Calculated properties

compound & symmetry & case & functional & result & experiment \\
\hline
As1 Hf1 Na1 O5 & Pna2$_1$ & - & r2SCAN meta-GGA & shear modulus of elasticity 40 GPa; Young's modulus E 88 GPa & - \\
NiMnAl2O6 & P-1 & (110) surface & r2SCAN+U & specific surface energy 1.4 J/m² & - \\
K1 O4 P1 Sr1 & Pnma & - & HSE06 hybrid DFT & calculated E$_g$^dir 7.10 eV; calculated band-gap energy (incl. SOC) 7.10 eV & - \\
La1 O4 Ta1 & P2$_1$ & - & HSEsol & mean atomic volume 13 A^3/atom & La1 O4 Ta1 (Cmc21): volume = 13.70 Å³/atom (diffraction) \\